First-principles data

Task: estimate the HSE06@PBE result for the (11-20) surface of CdZnS2 in P3m1 (6.0 Å film).
Answer: computed band gap 3.20 eV

In the lab, InS (orthorhombic, Pnnm) shows a smallest direct gap of 2.58 eV (single crystal, 10 K, optical absorption).
Q: What does r2SCAN+D4 give for indium monosulfide in P6_3/mmc, no. 194?
A: The computed smallest direct gap is 1.190 eV.

Q: What does DFT (PBEsol) give for the (11-20) surface of indium gallium phosphide (InGa3P4) in P3m1, no. 156 (9.9 Å thick layer)?
A: The computed band gap is 1.50 eV.

Q: What does HSE06@PBE give for the Si_Hf defect (site 2 of 2) in hafnium zirconium oxide (Hf3ZrO8) in Pmm2, no. 25 (substituted fraction x = 1/6)?
A: The computed widest gap near the Fermi level is 6.132 eV and the computed gap between filled and empty levels is 6.132 eV.

Task: estimate the PET-OMat-S (machine-learned potential) result for a (11-20)-oriented In2GaSbAs2 surface in P3m1, no. 156 (8.6 Å thick layer).
Answer: surface energy 0.34 J/m2

Task: estimate the r2SCAN meta-GGA result for the (1 1 0) surface of scandium indium nitride (Sc2InN3) in I4/mmm, no. 139 (6.7 Å thick layer).
Answer: computed band gap 1.75 eV

Task: estimate the PBE+D4 result for a (0 1 0)-oriented In3P2Sb surface in Imm2, no. 44 (13.1 Å thick layer).
Answer: computed band gap 0.43 eV

Q: What does DFT (PBE) give for the (111) surface of CoPd3 in Pm-3m (8.9 Å film)?
A: The surface energy is 1.36 J/m2.